trigonal EuSnN2 (P3m1, #156), -0.8% equibiaxial strain in (0001)
functional: DFT-PBE
calculated E_g: 0.0 eV

CdZnSe2 (R3m)
functional: PBE+U
calculated E_g: 0.6 eV
lab value: CdZnSe2 (alloy, F-43m): band gap = 2.1 eV (experimental value quoted from Adachi's 2009 compilation)